First-principles data

Crystal, Space group, Case, expt., Functional, Remark, Result
layered lithium chromite, R-3m, -, "ordered moment = 2.68 μB (for Cr, neutron diffraction)", vdW-DF-cx, -, maximum site-projected spin moment 2.746 μB
wolframite-type nickel(II) molybdate, -, -, "NiMoO4 (C2/m): ordered moment = 1.62 μB (for Ni, 1.5 K, neutron powder diffraction)", HSE12s, not the ground state, maximum site-projected spin moment 1.803 μB
orthorhombic Sr2CuPdCl8, Fmmm, -, -, LDA, not the ground state, maximum site-projected spin moment 0.000 μB
rhombohedral CaMnF6, R-3m, cell parameters taken from SrMnF6, -, PBEsol+SOC, -, maximum site-projected spin moment 2.687 μB; maximum absolute m_orb over all atomic sites 0.021 μB
BaSrCaFeO5, Imm2, at 8 GPa, -, optB86b-vdW, doubtful, maximum site-projected spin moment 1.844 μB
MnGa2Se4, I-4, "-3.6% biaxial strain in the (001) plane, other dimensions held", "unstrained MnGa2Se4 (I-4): ordered moment = 4.8 μB (for Mn, neutron powder diffraction at 4.2 and 3 K)", LDA, -, maximum site-projected spin moment 3.886 μB; total energy per atom referenced to zero strain 19.08 meV/atom; avg. in-plane stress (+ = tension) -3.926 GPa
double perovskite Ba2HoSbO6, -, biaxially strained by -4.5% in the (001) plane, -, HSE06, not the ground state, maximum site-projected spin moment 3.924 μB
Sc2NbVO7, Cm, -, -, PBEsol, -, maximum site-projected spin moment 1.263 μB
cubic Sr2ZrMnO6, Fm-3m, -, -, PBEsol, not the ground state, maximum site-projected spin moment 2.459 μB
CsLiMnTe2, I-4m2, -1.6% biaxial strain in the (001) plane, -, HSE06, not the ground state, maximum site-projected spin moment 4.636 μB; total energy per atom referenced to zero strain 2.328 meV/atom; avg. in-plane stress (+ = tension) -0.710 GPa
VOBr, Pmmn, -, -, r²SCAN+D3(BJ)-ATM, -, maximum site-projected spin moment 1.647 μB
Mg4CoNiO6, C2/m, -, -, LDA, -, maximum site-projected spin moment 2.537 μB
NiWF6, R-3, -, -, PBEsol+SOC, -, maximum site-projected spin moment 1.413 μB; maximum absolute m_orb over all atomic sites 0.299 μB
M'-gadolinium orthotantalate, -, biaxially strained by +1% in the (001) plane, -, PBEsol, -, maximum site-projected spin moment 6.870 μB; total energy per atom referenced to zero strain 2.026 meV/atom; avg. in-plane stress (+ = tension) 2.559 GPa
ZrVSe2Te2, P3m1, -, -, HISS, -, maximum site-projected spin moment 1.942 μB
trigonal MgCdMn4Te6, P3m1, -, -, PBEsol+SOC, not the ground state, maximum site-projected spin moment 4.345 μB; maximum absolute m_orb over all atomic sites 0.024 μB
monoclinic BeMn3Te4, Cm, -, -, TASK, -, maximum site-projected spin moment 4.352 μB
1T-MnSe2, P-3m1, -, "MnSe2 (pyrite, Pa-3): ordered moment = 5 μB (for Mn)", HISS, -, maximum site-projected spin moment 3.929 μB
trigonal Sr2CoZnO2Se2, P3m1, uniaxially strained by -1.5% along [11-20], -, v2-sregTM, not the ground state, maximum site-projected spin moment 2.439 μB
orthorhombic Fr2Mn2BrCl5, Amm2, uniaxially strained by +1.6% along [100], -, RS-DDH, not the ground state, maximum site-projected spin moment 4.584 μB
monoclinic CdV2Te4, C2/m, cell parameters taken from MgV2Te4, -, HSE12, -, maximum site-projected spin moment 2.288 μB
tetragonal Cs2MoOI5, I4mm, -, -, LDA, not the ground state, maximum site-projected spin moment 0.899 μB
hexagonal GdHAt2, P6_3/mmc, -, -, rVV10+SOC, -, maximum site-projected spin moment 6.729 μB; maximum absolute m_orb over all atomic sites 0.088 μB
trigonal Nb2V2Au3, P3m1, -, -, PBEsol, not the ground state; doubtful: two programs disagree under PBEsol, maximum site-projected spin moment 0.953 μB